Computed values

rhombohedral AuVF$_6$ [R$\bar{3}$, #148], under uniaxial strain of +1% in the [0001] direction / HSE06 hybrid DFT / calculated minimum vertical band gap: 2.022 eV / strain energy: -0.074 meV per atom / axial stress under uniaxial loading (tensile positive): 0.078 GPa
monoclinic Mg$_2$Zn$_4$Se$_4$TeS [Cm, #8] / M06-SX / calculated minimum vertical band gap: 2.722 eV / harmonic mean of the directional hole effective masses: 0.373 m_0
hexagonal K$_4$Na$_2$AsBi [P$\bar{6}$m2, #187] / mTASK / calculated minimum vertical band gap: 2.440 eV
Cs2KHfOF5 [I4mm] / DD-r2SCANH / calculated minimum vertical band gap: 8.772 eV
triclinic C$_6$H$_{11}$NO$_5$ [P1, #1] / vdW-DF3-opt1 / calculated minimum vertical band gap: 4.636 eV
rhombohedral Cs$_3$Rb$_2$CuSbP [R3m, #160] / LC-ωPBE / calculated minimum vertical band gap: 6.263 eV
orthorhombic In$_3$GaP$_3$Sb [Amm2, #38] / HSE06 hybrid DFT / calculated minimum vertical band gap: 0.838 eV / harmonic mean of the directional hole effective masses: 0.144 m_0 / Hill-averaged shear modulus G$_H$: 35.08 GPa / isotropic Young's modulus in the Voigt–Reuss–Hill (VRH) scheme: 89.12 GPa / Hill-averaged Poisson ratio: 0.270 / H$_V$ (empirical estimate): 5.297 GPa
orthorhombic Mg$_2$Cd$_3$S$_3$Se$_2$ [Imm2, #44], under uniaxial strain of -0.5% in the [001] direction / HSE06 hybrid DFT / calculated minimum vertical band gap: 2.377 eV / strain energy: -0.011 meV per atom / axial stress under uniaxial loading (tensile positive): -0.143 GPa
orthorhombic benzene (C$_6$H$_6$), +2.25% (010) biaxial strain / r2SCAN+rVV10 / calculated minimum vertical band gap: 4.638 eV; vs experiment: unstrained C6H6 (Pbca): band gap 8.0 eV (upper end of the quoted range of measured gaps)
orthorhombic CH$_4$N$_2$Se [Pmc2$_1$, #26], pressurized to 1 GPa / SCAN / calculated minimum vertical band gap: 3.229 eV
elpasolite Cs$_2$AgBiCl$_6$, -0.75% (001) biaxial strain / vdW-DF-C09 / calculated minimum vertical band gap: 2.719 eV
orthorhombic CSi$_5$ [C222, #21] / PBEsol0 / calculated minimum vertical band gap: 0.963 eV
orthorhombic YAl$_2$GaN$_4$ [Cmmm, #65], same cell size and shape as ScAl$_2$GaN$_4$ / DD-r2SCANH / calculated minimum vertical band gap: 3.858 eV
langasite-type Sr$_3$Al$_3$Si$_2$NbO$_{14}$ / DD-r2SCANH / calculated minimum vertical band gap: 7.277 eV
rhombohedral Cs$_2$Na$_2$HgSb$_2$ [R$\bar{3}$m, #166] / DD-RSH-CAM / calculated minimum vertical band gap: 1.747 eV
monoclinic C$_4$Br$_2$F$_6$Te [C2/c, #15], pressurized to 4.5 GPa / vdW-DF2 / calculated minimum vertical band gap: 2.349 eV
monoclinic Sr$_2$GeO$_2$Se$_2$ [C2/m, #12], same cell size and shape as Sr$_2$GeO$_2$S$_2$ / HSE06 hybrid DFT / calculated minimum vertical band gap: 2.758 eV
YbLa2O4I [P4/mmm] / EV93 (remark: 4f levels left out) / calculated minimum vertical band gap: 3.374 eV
Au3PSe4 [Pmn21] / HLE17 / calculated minimum vertical band gap: 0.411 eV
KInS2 [Pna21], +2% biaxial strain in the (100) plane / revPBE0 / calculated minimum vertical band gap: 3.781 eV
monoclinic W$_2$HfS$_5$Te [Cm, #8] / HSE06+D3 / calculated minimum vertical band gap: 0.865 eV
monoclinic Ag$_6$Si$_2$O$_7$ [P2/c, #13], uniaxial [010] strain of +3%, laterally clamped / r2SCAN0 / calculated minimum vertical band gap: 2.719 eV / 50th-percentile optical transition energy: 8.707 eV
orthorhombic C$_5$H$_5$Br$_2$N [Pca2$_1$, #29] / HSE06+D3(BJ) / calculated minimum vertical band gap: 3.612 eV
Pb3ZrTiSnO9 [Cm], -0.5% biaxial strain in the (010) plane / HSE06 hybrid DFT / calculated minimum vertical band gap: 4.045 eV